Computed values

We ran DFT (r2SCAN) on Na6O(SO4)2 in Fm-3m, #225 and found that its theoretical density is 2.58 g cm⁻³, its E_compound − E_competing phases is -13 meV/atom and its E_coh per atom is 4.11 eV per atom. We ran DFT (r2SCAN) on LaC6 in P63/mmc and found that its enthalpy of formation is -0.14 eV per atom. We ran r2SCAN+rVV10 on AgAuF6 in Ia-3, #206 and found that its net spin moment is 0.00 μB/atom. We ran DFT (r2SCAN) on LaNpN3 in Imma, #74 and found that its average volume per atom is 14.8 Å3/atom. When ZnGaAlTe4 in I-4 is calculated with DD-r2SCANH with spin-orbit coupling, the offset of the lowest direct gap above the band gap computed with DD-r²SCANH is 0.28 eV. We ran DFT (r2SCAN) on V4Al in I4/mmm, #139 and found that its elastic shear modulus is 67 GPa and its E is 174 GPa. In experiments on SrAuSb (P63/mmc), the volume is 27.40 Å³/atom (diffraction). We ran DFT (r2SCAN) on SrAuSb in P63/mmc and found that its average volume per atom is 28.3 Å3/atom. When VWP2 in P6_3/mmc, #194 is calculated with DFT (r2SCAN), the average volume per atom is 13.9 Å3/atom.